According to Boltzmann equation in r²SCAN, with Ba's mass set to 87.6, Ba2AlNbO6 in Fm-3m (temperature: 300, mass of: Ba, mass: 87.6) has a mean lattice thermal conductivity at 300 K by the Boltzmann equation in r2SCAN, with one element's mass changed of 9.00 W/(m K), a lattice thermal conductivity in its best direction at 300 K by the Boltzmann equation in r2SCAN, with one element's mass changed of 9.00 W/(m K), a lattice thermal conductivity in its worst direction at 300 K by the Boltzmann equation in r2SCAN, with one element's mass changed of 9.00 W/(m K), a ratio of the best direction's lattice thermal conductivity to the worst's at 300 K by the Boltzmann equation in r2SCAN, with one element's mass changed of 1.00, a mean lattice thermal conductivity with one isotope of each element at 300 K by the Boltzmann equation in r2SCAN, with one element's mass changed of 9.03 W/(m K) and a mean width of the phonons, as a share of their frequency, at 300 K by the Boltzmann equation in r2SCAN, with one element's mass changed of 1.98 %.
At the r²SCAN+rVV10 level, monoclinic C₂O₂F₆ in C2 shows a bulk modulus of 9 GPa.
According to HSE06, orthorhombic AgSe in Pbca has a theoretical least direct gap of 1.38 eV.
According to r²SCAN+rVV10, tetragonal GaSbS₄ in I-4 has a density of 3.52 g/cm³, an energy above competing phases of 99 meV/atom and a cohesive energy of 3.40 eV/atom.
At the derived from AMSET without the carriers' screening of phonons (r²SCAN's bands fitted to HSE06's, with spin-orbit coupling), and from the phonons' Boltzmann equation (r²SCAN) level, half-Heusler FeTaSb (temperature: 300) shows a peak figure of merit with holes at 900 K for the lattice scaled from 300 K of 0.61.
According to HSE06, monoclinic NdAsO₃ in P2₁/m (remark: 4f levels left out) has a theoretical band gap of 3.90 eV.
At the r²SCAN+U level, orthorhombic CuBaO₂ in Cmcm shows a highest vibration at Γ, without the longitudinal shift of 572 cm⁻¹, a share of the strongest infrared line in the strength of all of 27 %, a strength of the strongest infrared line of 615 km/mol per formula unit and a strength per volume of all the infrared lines of 33.91 km/mol per Å³.
At the r2SCAN level, rhombohedral Zn₆MgCa₃N₆F₂ in R3m shows a net magnetic moment of 0.00 μB/atom.
At the HSE06, on the structure from r²SCAN, of the electrons alone, at long wavelengths level, tetragonal VTaTiO₆ in P-42₁m shows a birefringence of 0.106 and a refractive index of 2.343.
At the r2SCAN level, monoclinic VGaO₄ in Pc shows a static dielectric constant of 5.5.
According to r²SCAN+U, monoclinic HfCu₃O₄ in C2/m has a net magnetic moment of 0.00 μB/atom.
At the HSE06+D3 level, rhombohedral Nb₂S₃ in R-3m shows a volume of 16.7 Å³/atom.
According to HSE06, monoclinic Al₂Ga₂Au₃CuTe₈ in P2 has a theoretical least direct gap of 0.92 eV.
At the r2SCAN level, CoPt in I41/amd shows a largest atomic moment of 2.14 μB, a magnetisation of 1.05 T, a size of the spin polarisation at Fermi level of 55 % and a lead of parallel spins over the best other order of 94 meV per magnetic atom. Measurements on CoPt (L1_0, P4/mmm) find a saturation magnetisation of 0.99 T (298 K). Measurements on CoPt (P4/mmm) find an ordered moment of 1.7 μB (for Co, on a powder).
At the rev-vdW-DF2 level, CaZr2O2N2 in Cmc21 shows a volume of 12.8 Å³/atom.
At the HSE06 level, tetragonal AlCuSi₂P₄ in I-4 shows a theoretical least direct gap of 1.66 eV and a density of 3.03 g/cm³.